Simulation summary

Q: What does MACE-MPA-0 (machine-learned potential) give for Ga<sub>2</sub>FeTe<sub>4</sub> in P-42m (at 6 GPa)?
A: The volume is 27.2 Å^3/atom.

Task: estimate the PBE0@PBE result for ZnMg<sub>2</sub>O<sub>3</sub> in C2/m (-1% biaxial strain in the (001) plane).
Answer: theoretical energy gap 5.40 eV

Q: What does PBE+D3(BJ) give for MoReS<sub>2</sub>Te<sub>2</sub> in P3m1 (-2% biaxial strain in the (0001) plane)?
A: The lattice parameter a is 3.212 Å, the lattice constant c is 13.00 Å, the volumetric mass density is 8.598 g/cc, the mean nearest-neighbour distance is 2.496 Å, the shortest center-to-vertex distance in the Mo coordination polyhedron is 2.392 Å and the longest Mo bond length in the first coordination shell is 2.700 Å.

Q: What does DFT-PBE give for Al<sub>8</sub>Cu<sub>2</sub>PtRu in C2?
A: The DOS near E<sub>F</sub> (about ±0.4 eV) is 0.453 states/eV per atom.

Task: estimate the PET-OMAD-S (machine-learned potential) result for Cd<sub>3</sub>S<sub>2</sub>Se in P3m1 (-2% biaxial strain in the (10-10) plane).
Answer: volume 25.4 Å^3/atom

Q: What does HSE06@PBE give for an ultrathin sheet of ZnCaCl<sub>4</sub> (+0.75% biaxial strain in its plane)?
A: The theoretical energy gap is 5.48 eV.

Q: What does DFT-PBEsol give for Zr<sub>2</sub>Hf<sub>2</sub>CN<sub>3</sub> in Imm2 (+1% biaxial strain in the (010) plane)?
A: The volume is 12.0 Å^3/atom.

Task: estimate the DFT-PBEsol result for K<sub>2</sub>Ge<sub>2</sub>Br<sub>3</sub>I<sub>3</sub> in Cm.
Answer: volume 37.5 Å^3/atom

Q: What does PBE+D3(BJ) give for a sheet of Bi2Se2Te (-1.5% biaxial strain in its plane)?
A: The energy relative to the unstrained structure is 3.625 meV atom⁻¹ and the avg. in-plane σ<sub>2D</sub> (tension > 0) is -1.294 N/m.

Task: estimate the DFT-PBEsol result for hexagonal molybdenum monophosphide (+0.8% uniaxial strain along [0001]).
Answer: DOS near E<sub>F</sub> (about ±0.2 eV) 0.378 states/eV per atom, Fermi-surface average of v<sub>F</sub> 6.398 10⁵ m/s, energy relative to the unstrained structure 1.101 meV atom⁻¹ and axial stress under uniaxial loading (tensile positive) 3.292 GPa

Task: estimate the DFT-PBEsol result for BAlN<sub>2</sub> in Pmn2<sub>1</sub> (remark: without LO-TO splitting).
Answer: highest Γ-point phonon frequency 993 cm^-1

Task: estimate the PET-OMAD-S+D3(BJ) (machine-learned potential) result for zirconium silicon telluride in P4/nmm (-2% uniaxial strain along [110]).
Answer: volume 19.4 Å^3/atom
Experiment gives unstrained ZrSiTe (P4/nmm) a volume of 21.58 Å³/atom (diffraction).

Q: What does DFT-PBEsol give for ZrSiC<sub>2</sub> in P6<sub>3</sub>mc (+3% biaxial strain in the (0001) plane, other dimensions held)?
A: The mean nearest-neighbour distance is 2.002 Å, the shortest center-to-vertex distance in the Si coordination polyhedron is 1.913 Å and the longest Si bond length in the first coordination shell is 2.036 Å.

Q: What does PBE+D3(BJ) give for Sn<sub>2</sub>ZrS<sub>4</sub>Se<sub>2</sub> in P3m1?
A: The electron band mass is 0.54 m_e.

Task: estimate the MACE-MPA-0 (machine-learned potential) result for cubic perovskite PbKCl<sub>3</sub>.
Answer: E<sub>f</sub> -1.54 eV atom⁻¹

Task: estimate the DFT-PBEsol result for Sn<sub>3</sub>SiO<sub>8</sub> in R-3.
Answer: lattice parameter a 6.907 Å, lattice constant c 8.818 Å, volumetric mass density 7.003 g/cc, mean nearest-neighbour distance 1.905 Å, shortest center-to-vertex distance in the Sn coordination polyhedron 2.006 Å and longest Sn bond length in the first coordination shell 2.164 Å

Task: estimate the DFT-PBE result for B1 hafnium(III) nitride.
Answer: E<sub>f</sub> -1.68 eV atom⁻¹
Measurements on it find a formation enthalpy of -373.6 kJ/mol (cubic, 298 K).

Task: estimate the PET-OMat-S (machine-learned potential) result for HfSnS2Se2 in C2.
Answer: lowest optical phonon frequency at Γ (imaginary shown as negative) 43.27 cm^-1

Task: estimate the PET-MAD-S 1.6 (machine-learned potential) result for MgPbSSe in Pmm2.
Answer: lowest optical phonon frequency at Γ (imaginary shown as negative) 62.52 cm^-1

Task: estimate the rev-vdW-DF2 result for ScGe2SbTe5 in P3m1 (-1% biaxial strain in the (0001) plane).
Answer: volume 28.8 Å^3/atom

Task: estimate the DFT-r2SCAN result for CrRb<sub>2</sub>O<sub>3</sub> in Cmce.
Answer: maximum site-projected spin moment 1.750 μ_B

Task: estimate the DFT-PBEsol result for Sn<sub>5</sub>S<sub>2</sub>Se<sub>2</sub>Te in Imm2 (-0.75% biaxial strain in the (010) plane).
Answer: lattice parameter a 4.158 Å, lattice parameter b 5.970 Å, lattice constant c 20.83 Å, volumetric mass density 6.056 g/cc, mean nearest-neighbour distance 2.898 Å and shortest center-to-vertex distance in the Sn coordination polyhedron 2.854 Å

Q: What does DFT-PBEsol give for Co3NiCu in R3m (+1.6% uniaxial strain along [0001])?
A: The net magnetic moment μ is 1.12 μB/atom.

Q: What does DFT-PBE give for CsBMo<sub>2</sub>O<sub>8</sub> in P-3m1 (remark: doubtful: it includes the strain energy of another functional's geometry)?
A: The E<sub>f</sub> is -1.81 eV atom⁻¹.